DFT results

r2SCAN+D3(BJ) gives YAl4N5 in C2/m, no. 12 a calculated smallest valence-to-conduction band gap at the same k-point of 2.800 eV.
vdW-DF-C09 gives Co7Cu in C2/m, no. 12 a mean density of states in a window of roughly ±0.2 eV centred on EF of 1.111 states/eV per atom, a spin polarization near EF of -71.27 % and a largest single-site spin moment (m_max) of 1.595 μ_B.
DFT (LDA) predicts that ordered Sn0.5Ge0.5 in Fm-3m, no. 225 has a calculated band gap of 0.0 eV.
PET-OMat-S+D3(BJ) (machine-learned potential) predicts that Cd2ZnTe3 in I-4m2, no. 119 has an incompressibility of 42 GPa.
optB88-vdW predicts that Sc4In3N7 in C2/m, no. 12 (+2% uniaxial strain parallel to [010]) has a calculated band gap of 1.4 eV.
PET-OMat-S (machine-learned potential) gives CoNiAl2 in Pmn21, no. 31 an enthalpy of formation of -0.3 eV/atom.
SevenNet-l3i5 (machine-learned potential) gives Nb2O5 in P2/m, no. 10 a cell volume per atom of 14 Å³ per atom. As measured, Nb2O5 (C2/c) has a volume of 11.91 Å³/atom (diffraction).
SevenNet-0 (machine-learned potential) gives Ta6PtPd in P4/mmm an enthalpy of formation of -0.2 eV/atom.